- SnFe4Ti2C (P4/mmm, tetragonal): LDA DOS(EF) 0.226 states/eV per atom
- Al2Zr5C3 (R-3m, rhombohedral), +1% biaxial strain in the (0001) plane, other dimensions held: PET-MAD-S 1.6 (machine-learned potential) energy relative to the unstrained structure 3.613 meV atom⁻¹, mean in-plane stress σ∥ (positive = tensile) 3.409 GPa
- rhombohedral Sb (R-3m): PET-MAD-S 1.6 (machine-learned potential) average volume per atom 31.7 Å³/atom [experiment: volume = 30.20 Å³/atom (diffraction)]
- Sn2ZnMgO6 (R3, rhombohedral), +1.2% biaxial strain in the (0001) plane: HSE06@PBE calculated smallest direct gap 3.745 eV
- ordered Si0.5Sn0.5 (P-3m1, trigonal): PET-OMat-S (machine-learned potential) average volume per atom 27.6 Å³/atom
- Fe3O4 (Fd-3m, cubic), +1.6% biaxial strain in the (110) plane, other dimensions held: TPSS (remark: not the ground state) net magnetization 0.86 μB per atom [experiment: unstrained Fe3O4 (Fd-3m): saturation moment per atom = 0.586 μB (approximate)]
- Al2Ru3Ti (P-3m1, trigonal): PBE electronic density of states near the Fermi level (within about 0.2 eV) 0.616 states/eV per atom, Drude plasma energy ħω_p averaged over directions 4.445 eV, basal-plane Drude plasma energy ħω_p 4.608 eV, free-carrier plasma energy in the c direction 4.099 eV, direction-averaged ρλ 10.77 10⁻¹⁶ Ω m², ρ0λ within the basal plane 10.38 10⁻¹⁶ Ω m²
- CoVSi (F-43m, cubic): PBE (remark: doubtful) static dielectric constant 43.4
- LiC (Immm, orthorhombic), +1% biaxial strain in the (010) plane: PBEsol (remark: without LO-TO splitting) highest Γ-point phonon frequency 1886 1/cm [experiment: unstrained LiC (Immm): highest zone-centre phonon = 1872 cm⁻¹ (powder, Raman at room temperature)]
- α-PbF2 (Pnma, orthorhombic), +1% biaxial strain in the (010) plane, other dimensions held: PBEsol (remark: without LO-TO splitting) highest Γ-point phonon frequency 346 1/cm [experiment: unstrained PbF2 (Fm-3m): highest zone-centre phonon = 257 cm⁻¹ (300 K, Raman scattering)]
- ordered WS0.5Se1.5 (P3m1, trigonal): rev-vdW-DF2 lattice constant a 3.268 angstrom, lattice constant c 12.92 angstrom, density 8.848 g/cm³, average nearest-neighbor distance ⟨dNN⟩ 2.504 angstrom, shortest W–neighbor distance in the first coordination shell 2.430 angstrom, longest W bond length in the first coordination shell 2.547 angstrom
- PtGe (P63/mmc, hexagonal): SCAN electronic density of states near the Fermi level (within about 0.2 eV) 0.417 states/eV per atom, average Fermi velocity 8.095 10⁵ m/s
- Mg2SiO4 (P-3m1, trigonal), +2% uniaxial strain along [0001], other dimensions held: MACE-MPA-0 (machine-learned potential) energy relative to the unstrained structure 4.273 meV atom⁻¹, uniaxial tensile stress (negative in compression) 6.260 GPa
- NbS2Cl2 (C2/m, monoclinic), -3.6% uniaxial strain along [001], other dimensions held: WC orientationally averaged effective hole mass (harmonic average) 1.883 m₀
- NbTi2VSi8 (Amm2, orthorhombic): LDA electronic density of states near the Fermi level (within about 0.4 eV) 0.444 states/eV per atom
- PtFe (Pm-3m): r²SCAN (remark: not the ground state; doubtful: it includes the strain energy of another functional's geometry) ΔEf -0.16 eV atom⁻¹ [experiment: PtFe (P4/mmm): formation enthalpy = -45.9 kJ/mol (give or take 0.02)]
- CuNi2Ti (Fm-3m, cubic): LDA electronic density of states near the Fermi level (within about 0.2 eV) 0.913 states/eV per atom, average Fermi velocity 3.355 10⁵ m/s
- ordered Cd0.25Mg0.75O (P3m1, trigonal): PET-OMat-S (machine-learned potential) average volume per atom 13.4 Å³/atom
- B2NP (P-6m2, hexagonal): GFN1-xTB (tight binding) (remark: doubtful: it relaxed to a cell whose proportions differ from the given one's by over 8%) lowest q = 0 optical phonon frequency ν_opt (minus sign if imaginary) -472.5 1/cm
- AlGaLa2O6 (P4/mmm, tetragonal): LDA calculated smallest direct gap 3.381 eV
- w-AlN: PBEsol isotropic aggregate VS 6.078 km/s, θD from the mean sound velocity 918.9 K [experiment: transverse speed of sound = 6333 m/s, or 6.333 km/s (wurtzite), Debye temperature = 1150 K (wurtzite)]
- Ni2BaPAs (P4mm, tetragonal), spins alternating (001) planes: PBE net magnetization 0.00 μB per atom
- ordered PdGe0.5Si0.5 (Pmn21, orthorhombic), +1.5% uniaxial strain along [001]: PBE calculated bandgap 0.00 eV
- TiNiGeV (Pmn21, orthorhombic): PET-OMat-S (machine-learned potential) ΔEf -0.32 eV atom⁻¹